First-principles data

Q: What does GGA-PBE give for Al₂NiCo (#47)?
A: The electronic DOS in a window of about ±0.4 eV centered on the Fermi energy is 0.483 states/eV per atom, the electron spin polarization in an energy window around E_F is 11.81 %, the maximum local spin moment is 0.530 μB and the total energy with respect to the P2/m-ordered phase is -2.606 meV/atom.

Task: estimate the PET-OMat-S (machine-learned potential) result for Mn₄PdPt (#166) (remark: not the ground state).
Answer: lowest zone-centre optic mode frequency (negative when imaginary) -92.59 cm^-1

Task: estimate the PET-OMAD-S (machine-learned potential) result for SnGe₃O₈ (#71) (uniaxially strained by +1.2% along [010]).
Answer: V/N 10.2 Å3/atom

Task: estimate the SevenNet-l3i5+D3(BJ) (machine-learned potential) result for bismuth antimonate (#14) ((001)-plane biaxial strain: -3%).
Answer: energy difference ΔE with respect to the unstrained lattice 7.117 meV/atom and mean in-plane stress σ_∥ (positive = tensile) -1.305 GPa

Task: estimate the PET-OMat-S (machine-learned potential) result for MnMgOSe (#6) ((010)-plane biaxial strain: -1%).
Answer: V/N 15.6 Å3/atom

Task: estimate the GGA-PBEsol result for CoPtPd2Si4 (Pm) (+1% uniaxial strain along [010]).
Answer: electronic DOS in a window of about ±0.2 eV centered on the Fermi energy 0.247 states/eV per atom, energy difference ΔE with respect to the unstrained lattice 0.368 meV/atom and uniaxial stress (tension positive) 0.843 GPa

Q: What does GGA-PBEsol give for Ga₂InP₃ (#119) (under biaxial strain of +2.25% in the (110) plane, other dimensions fixed)?
A: The mean NN distance is 2.430 Å, the shortest bond length from In to its first coordination sphere is 2.550 Å and the maximum first-shell In–neighbour separation r_max is 2.550 Å.

Task: estimate the optB86b-vdW result for sodium niobate (#161) (uniaxially strained by -0.75% along [0001]) (remark: doubtful).
Answer: orientationally averaged effective hole mass (harmonic average) 2.950 m_0

Experiment gives unstrained CrTaO4 (alloy, P42/mnm) a band gap of 2.82 eV (UV-vis diffuse reflectance).
Q: What does HSE06 give for chromium tantalate (#65) ((001)-plane biaxial strain: -3%) (remark: doubtful: the step to a band edge, which was taken from another method's bands, may not hold here)?
A: The computed bandgap energy is 2.34 eV.

Task: estimate the GGA-PBEsol result for ZrN (P63/mmc) (+0.5% uniaxial strain along [0001]).
Answer: electronic DOS in a window of about ±0.2 eV centered on the Fermi energy 0.383 states/eV per atom, mean Fermi velocity ⟨v_F⟩ 4.596 10⁵ m/s, energy difference ΔE with respect to the unstrained lattice 0.531 meV/atom and uniaxial stress (tension positive) 2.615 GPa

Task: estimate the PET-OMat-S (machine-learned potential) result for Sn₂GeC (#115) ((001)-plane biaxial strain: -1%).
Answer: V/N 22.5 Å3/atom

Task: estimate the PBE+U result for VCsSe₂O₈ (#150).
Answer: maximum local spin moment 1.870 μB